Computed values

PBE predicts that cubic CoTi [Pm-3m] (remark: doubtful) has a spin polarisation near the Fermi level of 30.69 %. PBEsol predicts that trigonal CeIn2As2 [P-3m1] has a spin polarisation near the Fermi level of 73.86 % and a largest spin moment on one atom of 0.902 μB. PBEsol gives monoclinic VHfO4 [P2_1/c] (+1.6% uniaxial strain along [010]) (remark: doubtful: the average over energy may be far from the value at the Fermi level itself, and can even change the other way) a spin polarisation near the Fermi level of 95.67 %. PBEsol gives Mn2Sb [P4/nmm] (+2.25% shear strain between [001] and [110]) (remark: not the ground state; doubtful) a spin polarisation near the Fermi level of -12.34 %. LDA gives a two-dimensional crystal of WVZr2S8 (remark: not the ground state; doubtful) a spin polarisation near the Fermi level of 24.00 % and a largest spin moment on one atom of 0.789 μB. PBE predicts that orthorhombic Ni2IrFe [Pmm2] (at 6 GPa) has a spin polarisation near the Fermi level of -1.53 % and a largest spin moment on one atom of 2.870 μB. WC gives cubic VPbO3 (remark: doubtful) a spin polarisation near the Fermi level of 35.27 % and a largest spin moment on one atom of 0.520 μB. PBEsol gives hexagonal Co2Mo [P6_3/mmc] (on the lattice of TaCo2) a spin polarisation near the Fermi level of -10.80 % and a largest spin moment on one atom of 1.283 μB. LDA predicts that YBaCuFeO5 [P4mm] has a spin polarisation near the Fermi level of -25.92 % and a largest spin moment on one atom of 3.103 μB. PBEsol predicts that cubic PrBa2SbO6 [Fm-3m] has a spin polarisation near the Fermi level of 100 % and a largest spin moment on one atom of 1.802 μB. r2SCAN predicts that orthorhombic VNb2HfO8 [Cmmm] (+0.8% uniaxial strain along [001]) has a spin polarisation near the Fermi level of 87.16 % and a largest spin moment on one atom of 1.880 μB. PBE predicts that cubic OsFeSr2O6 [Fm-3m] (-1.5% biaxial strain in the (111) plane) has a spin polarisation near the Fermi level of 31.92 % and a largest spin moment on one atom of 3.604 μB. PBEsol gives V4GeSn3 [P2/m] (remark: doubtful) a spin polarisation near the Fermi level of -0.07 % and a largest spin moment on one atom of 0.179 μB. PBE gives rhombohedral NbFe3Li2O8 [R-3m] (remark: not the ground state) a spin polarisation near the Fermi level of -1.11 % and a largest spin moment on one atom of 3.845 μB. PBEsol gives rhombohedral Mn3Mg2LiO8 [R3m] (-3.6% biaxial strain in the (0001) plane, other dimensions held) (remark: doubtful: the average over energy may be far from the value at the Fermi level itself, and can even change the other way) a spin polarisation near the Fermi level of -98.37 %. PBE predicts that tetragonal Mn3Ba2As2O2 [I-4m2] (-3% uniaxial strain along [110], other dimensions held) (remark: doubtful) has a spin polarisation near the Fermi level of -42.56 %. AM05 gives trigonal Ni2Pd4Fe3Si3 [P-3m1] (on the lattice of Fe3Co4Ni2Si3) a spin polarisation near the Fermi level of -50.12 % and a largest spin moment on one atom of 2.172 μB. PBE predicts that rhombohedral V3Zr2N5 [R-3m] has a spin polarisation near the Fermi level of 5.23 % and a largest spin moment on one atom of 0.531 μB. rVV10 gives rock-salt nickel monoxide (remark: not the ground state) a spin polarisation near the Fermi level of -4.29 % and a largest spin moment on one atom of 1.490 μB. Experimentally, it has an ordered moment of 1.77 μB (rocksalt (cubic), antiferromagnetic, for Ni). r2SCAN gives tetragonal ZrRu2PbO6 [P4/mmm] a spin polarisation near the Fermi level of -80.47 % and a largest spin moment on one atom of 0.622 μB. PBE gives tetragonal Pb2TiBeSr [P4/nmm] (on the lattice of CaBeTiPb2) a spin polarisation near the Fermi level of -22.78 % and a largest spin moment on one atom of 1.046 μB. PBE predicts that tetragonal Ni3Co4Mn [P-4m2] has a spin polarisation near the Fermi level of -47.90 % and a largest spin moment on one atom of 3.030 μB. PBEsol gives SrCaMn2Bi4 [P4mm] (+2.4% uniaxial strain along [100], other dimensions held) (remark: not the ground state) a spin polarisation near the Fermi level of -20.02 %, a largest spin moment on one atom of 3.823 μB, an energy relative to the unstrained cell of 4.010 meV/atom and a uniaxial stress, positive in tension of 1.900 GPa. r2SCAN predicts that tetragonal VTiCa2O6 [P4/mmm] (at 6 GPa) has a spin polarisation near the Fermi level of 97.54 %. PBE predicts that orthorhombic calcium iridate [Cmcm] (at 8 GPa) has a spin polarisation near the Fermi level of -10.39 %. r2SCAN predicts that monoclinic NbIr2VO8 [Pm] has a spin polarisation near the Fermi level of 18.50 % and a largest spin moment on one atom of 1.356 μB. PBEsol gives Fe5Co4Pt [P4/mmm] a spin polarisation near the Fermi level of -56.71 % and a largest spin moment on one atom of 2.791 μB. PBE predicts that trigonal Zn4CuMgO6 [P3m1] (+3% biaxial strain in the (0001) plane) (remark: doubtful) has a spin polarisation near the Fermi level of -37.98 %. PBEsol gives FeMnPdNi [Pmmm] (remark: doubtful) a spin polarisation near the Fermi level of -41.02 %. LAK gives rhombohedral Ni9LaMg2 [R-3m] (remark: doubtful) a spin polarisation near the Fermi level of -58.72 % and a largest spin moment on one atom of 0.540 μB. PBE gives trigonal Ge2V2Te5 [P-3m1] a spin polarisation near the Fermi level of 95.20 % and a largest spin moment on one atom of 2.007 μB. PBEsol gives tetragonal RuTiSr2O6 [P4/mmm] (remark: doubtful) a spin polarisation near the Fermi level of 18.54 % and a largest spin moment on one atom of 0.343 μB.